Crystal; Space group; System; Method; Result; measured
MgZn5O6; P3m1; -0.8% biaxial strain in the (10-10) plane; GGA-PBE; volume per atom 12 Å³/atom; -
monoclinic C3Ge3Si2; Pm; -; r²SCAN; N(E) within ~0.2 eV of EF 0.044 states/eV per atom; -
B2 cobalt monoaluminide; -; -; LDA; "N(E) within ~0.2 eV of EF 0.404 states/eV per atom; average vF 3.401 10⁵ m/s; VRH shear modulus G 123.3 GPa; VRH-averaged elastic modulus E 308.8 GPa; elastic modulus C11 321.9 GPa; elastic modulus C12 150.3 GPa"; Young's modulus 300 GPa (B2, 250 K)
orthorhombic AlGaNP; Pmm2; -0.5% biaxial strain in the (010) plane; GGA-PBE; volume per atom 15 Å³/atom; -
Sn3Ge4C; P3m1; -2.25% biaxial strain in the (10-10) plane, other dimensions held; GGA-PBE; "E(ε) − E(0) 12.79 meV/atom; average in-plane stress (tensile positive) -3.666 GPa"; -
Ga2AlP3; Imm2; on the lattice of Ga2AlAs3; GGA-PBE; calculated band-gap energy 1.0 eV; -
orthorhombic ordered Ta0.5Nb0.5N; Imm2; -; GGA-PBEsol; "theoretical density 11.76 g/cm³; average nearest-neighbor distance ⟨dNN⟩ 2.207 Å; lattice parameter a 2.887 Å; b-axis length 2.888 Å; c-axis length 10.22 Å; mean N-site bond distance (CN = 6) 2.219 Å"; -
D03 Fe3Ga; -; spins ferromagnetic; GGA-PBEsol; volume per atom 11 Å³/atom; Fe3Ga (Pm-3m): volume 12.67 Å³/atom (diffraction)